Simulation summary

crystal; space group; case; functional; remark; result; measured
NbTa2VC4; R3m, No. 160; (11-20) face, 7.7-Å-thick slab; DFT (r2SCAN); -; E_vac − E_F 3.9 eV; -
Fe6MgP4; P-6m2, No. 187; As dopant on a P site (6-fold site), 1 out of 12; DFT (LDA); -; DOS within ~0.4 eV of E_F 1.084 states/eV per atom; -
Al6PtNiCo4; C2/m, No. 12; -; PET-OMat-S (machine-learned potential); -; formation energy per atom -0.6 eV per atom; -
CoTi5; P63/mmc, No. 194; -; MEAM (force field); doubtful: it relaxed to a cell whose proportions differ from the given one's by over 8%; lowest zone-center optical phonon frequency (negative if imaginary) 77.85 cm^-1; -
LaTlSeTe; R3m; -; DFT (LDA); -; "computed largest gap near E_F 1.379 eV; computed occupied-unoccupied gap 1.379 eV"; -
Sn3Pd2RuMg3; P-62m, No. 189; (10-10) face, 6.6-Å-thick slab; HISS; doubtful: it includes the strain energy of another functional's geometry; γ_surf 1.1 J/m²; -
Fe3S8; R-3; neutral S vacancy (4-fold site), 33-atom cell; DFT (r2SCAN); -; "DOS within ~0.4 eV of E_F 0.287 states/eV per atom; spin polarization around the Fermi energy -40.34 %; total spin moment m_s of the cell 8.001 Bohr magnetons; maximum atom-resolved spin moment 1.200 Bohr magnetons"; -
cuprous aluminum tetrachloride; I-4, No. 82; Zn dopant on a Cu site, 12.5% Zn doping; DD-r²SCANH; doubtful; computed largest gap near E_F 3.430 eV; undoped CuAlCl4 (P-42c): optical gap 4.39 eV (powder, diffuse reflectance)